First-principles data

Q: What does HSE06@PBE give for GaAlN2 [R3m]?
A: The calculated band gap Eg is 4.03 eV.

Q: What does PBEsol give for InGa2Al3P6 [Cm] (uniaxial strain ∥ [001]: +1.6%)?
A: The electron effective mass m* is 0.34 m_0.

Task: estimate the optB88-vdW result for Ge3Sn3N8 [Pm].
Answer: cell volume per atom 15.0 Å^3/atom

Task: estimate the PBEsol result for MnS [P63/mmc] (on the lattice of MnSe).
Answer: ⟨dNN⟩ 2.604 Å and S-site bond length averaged over the 6 nearest neighbours 2.604 Å

Task: estimate the PET-OMAD-S (machine-learned potential) result for Al2In2BiAs2Sb [Pmm2].
Answer: wavenumber of the lowest-lying optical phonon at the Brillouin zone centre (negative if imaginary) 42.29 1/cm

Q: What does PBE give for Mo2TiCrN4 [P2/m]?
A: The calculated density is 7.457 g/cm³, the ⟨dNN⟩ is 2.099 Å, the unit cell dimension a is 5.058 Å, the unit-cell edge length b is 2.971 Å, the cell length c is 5.441 Å and the interaxial angle β in the conventional cell is 108.7 °.

Q: What does r2SCAN give for NbTa3O8 [Cm]?
A: The E_f is -2.73 eV atom⁻¹.

Task: estimate the rVV10 result for Pb2SnI6 [P-3m1] (under biaxial strain of +3% in the (0001) plane, other dimensions fixed).
Answer: ⟨dNN⟩ 3.297 Å, min. Sn–1NN distance 3.275 Å and longest Sn–neighbour distance in the first coordination sphere 3.275 Å

Q: What does PBEsol give for WNbO4 [Cmmm] (under biaxial strain of +4.5% in the (001) plane, other dimensions fixed) (remark: without LO-TO splitting)?
A: The highest Γ-point phonon frequency is 545 1/cm.

Task: estimate the r2SCAN result for Ge2Sn3SiN8 [Pm] (+0.75% biaxial strain in the (100) plane).
Answer: E_strained − E_unstrained 1.204 meV atom⁻¹ and average in-plane stress (tensile positive) 2.057 GPa

Task: estimate the rSCAN result for fcc La [Fm-3m].
Answer: ⟨vF⟩ 4.074 10⁵ m/s

Task: estimate the PBE result for wurtzite CdS [P63mc] ((0001)-plane biaxial strain: -0.75%) (remark: without LO-TO splitting).
Answer: highest Γ-point phonon frequency 283 1/cm
Experiment gives CdS (F-43m) a highest zone-centre phonon of 246 cm⁻¹ (film, 4.1 nm, 100 K, in situ resonant Raman).

Task: estimate the PBEsol result for a sheet of Mg2SnBr6 (-1.6% biaxial strain in its plane).
Answer: ionization potential (IP) 6.15 eV

Task: estimate the PET-OMat-S (machine-learned potential) result for WTiO4 [Cmmm] ((010)-plane biaxial strain: -1%) (remark: doubtful: it relaxed to a cell whose proportions differ from the given one's by over 8%).
Answer: E_strained − E_unstrained 3.283 meV atom⁻¹ and average in-plane stress (tensile positive) -4.779 GPa

Task: estimate the PET-MAD-S 1.6 (machine-learned potential) result for MgCdGeSiO6 [R3] (+3% biaxial strain in the (0001) plane, other dimensions held).
Answer: E_strained − E_unstrained 28.25 meV atom⁻¹ and average in-plane stress (tensile positive) 14.18 GPa

Q: What does PBE0@PBE give for SnGeO4 [Cmmm]?
A: The calculated band gap Eg is 3.49 eV.

Q: What does PBEsol give for Sc4HfZrO10 [Amm2] (-1.5% biaxial strain in the (001) plane)?
A: The cell volume per atom is 13.1 Å^3/atom.

Q: What does PBEsol give for TiRuIrAl [P4mm] (uniaxial strain ∥ [001]: +1.5%) (remark: without LO-TO splitting)?
A: The highest Γ-point phonon frequency is 405 1/cm.

Task: estimate the optB88-vdW result for V2NiSi6 [Immm].
Answer: density of states N(E) averaged over approximately EF ± 0.2 eV 0.511 states/eV per atom

Task: estimate the rigid-ion Morse (force field) result for Zn2SnGeO6 [R3] (+2.4% biaxial strain in the (0001) plane).
Answer: E_strained − E_unstrained 14.85 meV atom⁻¹ and average in-plane stress (tensile positive) 9.184 GPa

Q: What does PBEsol0 give for GeC [P63/mmc]?
A: The calculated band gap Eg is 2.07 eV.

Q: What does PBE give for GeSi3 [P-4m2] ((001)-plane biaxial strain: -4.5%) (remark: without LO-TO splitting)?
A: The highest Γ-point phonon frequency is 501 1/cm.
As measured, Si0.75Ge0.25 (diamond-type random alloy, Fd-3m) has a highest zone-centre phonon of 502 cm⁻¹ (film, 300 K, Raman scattering).

Q: What does PBE give for Zr3HfO8 [Amm2] (uniaxial strain ∥ [100]: -1%)?
A: The electron effective mass m* is 0.86 m_0.

Q: What does PBEsol give for Cs2TeCl6 [Fm-3m]?
A: The cell volume per atom is 31.6 Å^3/atom.
When Cs2TeCl6 (Fm-3m) is measured, the volume is 31.65 Å³/atom (diffraction).